Q: What does DFT-r2SCAN give for tetragonal IrRh2ZrB [P4/mmm]?
A: The colour CIELAB (L*) is 74, the colour CIELAB (a*) is 0.00, the colour CIELAB (b*) is -11 and the colour CIELAB (C*) is 11.

Task: estimate the r²SCAN+rVV10 result for LiTl2CdCl5 [Cmc21].
Answer: volume 25.9 Å³ per atom

Task: estimate the DFT-r2SCAN result for orthorhombic Rh5FeTi2 [Pbam].
Answer: energy of formation -0.64 eV per atom

Task: estimate the DFT-r2SCAN result for LaPt3Al6 [P21/m].
Answer: electrons per atom (filled shells, La 5d) 2.2, band centre from the Fermi level (filled shells, La 5d) -2.13 eV, electrons per atom (filled shells, La 4f) 0.1, band centre from the Fermi level (filled shells, La 4f) -1.75 eV, electrons per atom (filled shells, Pt 5d) 9.0 and band centre from the Fermi level (filled shells, Pt 5d) -4.18 eV

Q: What does r²SCAN+rVV10 give for K4Au6S5 [P-62c]?
A: The volume is 25.8 Å³ per atom.
In the lab, it shows a volume of 26.39 Å³/atom (diffraction).

Task: estimate the DFT-r2SCAN result for hexagonal Zn6Cu3La2 [P-62m].
Answer: nearest neighbours (Cu–Zn) 2.50 Å and nearest neighbours (La–Cu) 3.12 Å

Q: What does r²SCAN+rVV10 give for triclinic C6H10NO5P [P-1]?
A: The field gradient Vzz (P) is -3.19 ×10²¹ V/m², the field gradient's asymmetry (P) is 0.61, the field gradient Vzz (N) is 2.29 ×10²¹ V/m², the field gradient's asymmetry (N) is 0.10, the quadrupole coupling size (N) is 1.13 MHz and the highest NQR line (N) is 0.878 MHz.

Task: estimate the DFT-r2SCAN result for tetragonal LiSi [I41/a].
Answer: interband ε2 (0.5 eV) 0.01, interband ε2 (0.75 eV) 3.8, interband ε2 (1 eV) 6.0, interband ε2 (1.25 eV) 11, interband ε2 (1.5 eV) 14 and interband ε2 (2 eV) 23

Q: What does r²SCAN+rVV10 give for rhombohedral In2Mg2S5 [R3m]?
A: The mean Bader charge (Mg) is 1.68 e, the mean Bader charge (In) is 1.42 e and the mean Bader charge (S) is -1.24 e.

Task: estimate the DFT-r2SCAN result for orthorhombic Ni2Ti3Si3 [Cmcm].
Answer: states at the Fermi level per eV per atom of its element (Ti 3d) 0.94, states at the Fermi level per eV per atom of its element (Ni 3d) 0.41 and states at the Fermi level per eV per atom of its element (Si 3p) 0.14

Task: estimate the DFT-r2SCAN result for Ti4CoSi [P4/mcc].
Answer: mean Bader basin volume (Ti) 13.0 Å³, mean Bader basin volume (Co) 18.3 Å³ and mean Bader basin volume (Si) 20.5 Å³

Task: estimate the r²SCAN+U result for trigonal ScFeCu2O4 [P-3m1].
Answer: net moment 0.00 μB per atom

Q: What does DFT-r2SCAN give for cubic AlBiSr2O6 [Fm-3m]?
A: The energy of formation is -2.47 eV per atom.

Task: estimate the r²SCAN shifted to the HSE06 gap result for triclinic CaMoO6Se [P-1].
Answer: refractive index at long wavelengths 2.08, electronic permittivity 4.32, refractive index at 589 nm 2.15, birefringence at long wavelengths 0.131, birefringence at 589 nm 0.162 and Abbe number 21

Task: estimate the r²SCAN+rVV10 result for tetragonal PdTl2I4 [P4/mmm].
Answer: distance to the next valence band 0.24 eV

Task: estimate the DFT-r2SCAN result for tetragonal Nb2BaK2O7 [I4/mmm].
Answer: hole mass (in the ab plane) 2.5 m_e

Q: What does r²SCAN+rVV10 give for Cd2Br3Cl [Pm]?
A: The mean electron mass is 0.32 electron masses.

Q: What does DFT-r2SCAN give for tetragonal AuPt3Ca2Ge4 [P-4m2]?
A: The electrons per atom (filled shells, Ge 4p) is 3.1 and the band centre from the Fermi level (filled shells, Ge 4p) is -3.80 eV.

Task: estimate the DFT-r2SCAN result for orthorhombic RhMn3Ti4 [Pmmm].
Answer: field gradient Vzz (Rh) 5.92 ×10²¹ V/m² and field gradient's asymmetry (Rh) 0.03

Q: What does r²SCAN shifted to the HSE06 gap give for NaLiPtO3 [P21/m]?
A: The refractive index at long wavelengths is 2.14, the electronic permittivity is 4.58, the refractive index at 589 nm is 2.22, the birefringence at long wavelengths is 0.291, the birefringence at 589 nm is 0.331 and the Abbe number is 18.

Q: What does DFT-r2SCAN give for orthorhombic GaNiPr [Pnma]?
A: The shear modulus is 30.9 GPa, the Young's modulus is 82.4 GPa, the Poisson ratio is 0.33, the density is 7.75 g/cm³, the hydrostatic bulk modulus is 82.3 GPa and the universal anisotropy index is 0.35.

Task: estimate the DFT-r2SCAN result for Sc3ZnN [Cmmm].
Answer: interband ε2 (3 eV) 9.0 and interband ε2 (5 eV) 9.8

Q: What does DFT-r2SCAN give for orthorhombic CdLi2GeF8 [Cmmm]?
A: The hole mass (along b) is 0.79 m_e and the hole mass (along c) is 3.5 m_e.

Q: What does r²SCAN+U give for orthorhombic BaFe2P2O7F2 [Pmmn]?
A: The shear modulus is 36.1 GPa, the Young's modulus is 94.9 GPa, the Poisson ratio is 0.31, the density is 4.08 g/cm³, the hydrostatic bulk modulus is 82.0 GPa and the universal anisotropy index is 0.38.